With r2SCAN, we obtain for Ca2FeRh4B4 (Fmmm, no. 69) a cell volume per atom of 13.2 Å^3/atom.

With r²SCAN+rVV10, we obtain for monoclinic NbTe2 (C2/m) a cell volume per atom of 26.6 Å^3/atom. As measured, it has a volume of 26.20 Å³/atom (diffraction).